Simulation summary

Q: What does SevenNet-0 (machine-learned potential) give for cubic germanium(II) sulfide (Fm-3m) (keeping the GeSe lattice)?
A: The longitudinal wave velocity of the polycrystalline aggregate is 4.763 km/s, the transverse acoustic velocity vT in polycrystalline form is 3.211 km/s and the θD from elastic constants is 366.1 K.

In the lab, W (Im-3m) shows a longitudinal speed of sound of 5.22 km/s (ultrasonic), a transverse speed of sound of 2.865 km/s (bcc, polycrystal, powder-sintered, density 18.780 g/cm3) and a Debye temperature of 400 K (compiled low-temperature limit).
Q: What does GFN1-xTB (tight binding) give for W (Im-3m)?
A: The longitudinal wave velocity of the polycrystalline aggregate is 5.163 km/s, the transverse acoustic velocity vT in polycrystalline form is 2.833 km/s and the θD from elastic constants is 365.1 K.

Q: What does LDA give for orthorhombic GaAl2AsSb2 (Imm2)?
A: The longitudinal wave velocity of the polycrystalline aggregate is 4.812 km/s, the transverse acoustic velocity vT in polycrystalline form is 2.758 km/s and the θD from elastic constants is 307.4 K.

Experimentally, GaN (P63mc) has a longitudinal speed of sound of 7.8 km/s (from the single-crystal elastic constants) and a transverse speed of sound of 4.44 km/s (from the single-crystal elastic constants). Experimentally, GaN (wurtzite, P63mc) has a Debye temperature of 600 K.
Task: estimate the PBEsol result for β-gallium mononitride.
Answer: longitudinal wave velocity of the polycrystalline aggregate 7.354 km/s, transverse acoustic velocity vT in polycrystalline form 4.181 km/s and θD from elastic constants 615.4 K

Measurements on Fe (Im-3m) find a longitudinal speed of sound of 5.85 km/s (polycrystal, 293 K) and a transverse speed of sound of 3.24 km/s (polycrystal, 295 K). Measurements on Fe (phase not stated) find a Debye temperature of 477 K (from elastic constants, 0 K limit).
Task: estimate the PET-OMat-S (machine-learned potential) result for gamma-elemental iron (remark: not the ground state).
Answer: longitudinal wave velocity of the polycrystalline aggregate 5.152 km/s, transverse acoustic velocity vT in polycrystalline form 3.327 km/s and θD from elastic constants 499.1 K

Task: estimate the PBEsol result for cubic KZn2Ga (F-43m) (remark: doubtful: the cell is unstable against strain in DFT).
Answer: longitudinal wave velocity of the polycrystalline aggregate 2.863 km/s, transverse acoustic velocity vT in polycrystalline form 1.216 km/s and θD from elastic constants 150.0 K

Q: What does SevenNet-0 (machine-learned potential) give for Ag2SiF6 (Fm-3m)?
A: The longitudinal wave velocity of the polycrystalline aggregate is 2.568 km/s, the transverse acoustic velocity vT in polycrystalline form is 1.102 km/s and the θD from elastic constants is 155.2 K.

Q: What does MACE-MPA-0 (machine-learned potential) give for breathing pyrochlore CuInCr4S8?
A: The longitudinal wave velocity of the polycrystalline aggregate is 5.647 km/s, the transverse acoustic velocity vT in polycrystalline form is 2.993 km/s and the θD from elastic constants is 375.8 K.

Task: estimate the PET-MAD-S 1.6 (machine-learned potential) result for cubic ScZn3B (Pm-3m).
Answer: longitudinal wave velocity of the polycrystalline aggregate 4.184 km/s, transverse acoustic velocity vT in polycrystalline form 1.118 km/s and θD from elastic constants 155.7 K

Task: estimate the PET-OMat-S (machine-learned potential) result for inverse Heusler Ti2CoSi.
Answer: longitudinal wave velocity of the polycrystalline aggregate 6.212 km/s, transverse acoustic velocity vT in polycrystalline form 2.855 km/s and θD from elastic constants 401.0 K

Task: estimate the PET-OMAD-S (machine-learned potential) result for cubic RbCdCl3 (Pm-3m) (on the lattice of CsCdCl3).
Answer: longitudinal wave velocity of the polycrystalline aggregate 3.705 km/s, transverse acoustic velocity vT in polycrystalline form 1.989 km/s and θD from elastic constants 217.2 K

Q: What does PBEsol give for cubic perovskite cadmium zirconate?
A: The longitudinal wave velocity of the polycrystalline aggregate is 6.425 km/s, the transverse acoustic velocity vT in polycrystalline form is 3.188 km/s and the θD from elastic constants is 445.3 K.